Computed values

formula & symmetry & case & functional & remark & result & lab value \\
\hline
rhombohedral TaNbC$_{2}$ (tantalum niobium carbide) & R$\bar{3}$m, no. 166 & +2.25% [0001] uniaxial strain & PW91 & - & density of states within about 0.2 eV of the Fermi energy 0.341 states/eV per atom; average v$_{F}$ 7.471 10⁵ m/s & - \\
tetragonal Li$_{2}$CoMnO$_{4}$ (lithium cobalt manganese oxide) & I$\bar{4}$m2, no. 119 & - & DFT-PBEsol & - & mean atomic volume 8.1 Å³/atom & - \\
monoclinic In$_{8}$P$_{5}$As$_{3}$ & Pm, no. 6 & +2.4% [100] uniaxial strain & PET-OMAD-S (machine-learned potential) & - & strain energy per atom 4.629 meV atom⁻¹; σ (uniaxial, tension positive) 2.329 GPa & - \\
rutile vanadium(IV) oxide & - & - & DFT-PBEsol & doubtful & mean atomic volume 9.6 Å³/atom & volume = 9.77 Å³/atom (diffraction) \\
trigonal TiVMoN$_{3}$ (titanium vanadium molybdenum nitride) & P3m1, no. 156 & under 4.5 GPa pressure & DFT-PBE & - & mean atomic volume 9.3 Å³/atom & - \\
trigonal TaWS$_{3}$Te & P3m1, no. 156 & - & PBE+D3(BJ) & - & calculated energy gap 0.00 eV & - \\
NbMoS4 & P-6m2 & +1.5% uniaxial strain along [11-20] & PBE+D3(BJ) & - & density of states within about 0.2 eV of the Fermi energy 0.434 states/eV per atom; strain energy per atom 1.955 meV atom⁻¹; σ (uniaxial, tension positive) 2.569 GPa & - \\
tetragonal Sr$_{2}$SnTiO$_{6}$ (strontium tin titanium oxide) & I4/m, no. 87 & under biaxial strain of -0.5% in the (100) plane & DFT (LDA) & - & calculated energy gap 3.08 eV & - \\